orthorhombic Cd2 Hg2 S1 Se1 Te2 (Pmm2), +0.5% biaxial strain in the (001) plane / Stillinger-Weber (force field) / volume 30.0 Å³/atom
rock-salt germanium selenide (Fm-3m), at 2 GPa / DFT-r2SCAN / volume 21.5 Å³/atom; vs measured: GeSe (Pnma) at ambient pressure: volume = 22.57 Å³/atom (diffraction)
monoclinic Ga6 N8 Si1 Zn1 (Pm), at 12 GPa / GFN1-xTB (tight binding) / volume 11.5 Å³/atom
tetragonal Ba2 O6 Pb1 Sn1 (P4/mmm), P4/mmm order with 67% unlike pairs / MACE-MPA-0 (machine-learned potential) / volume 15.6 Å³/atom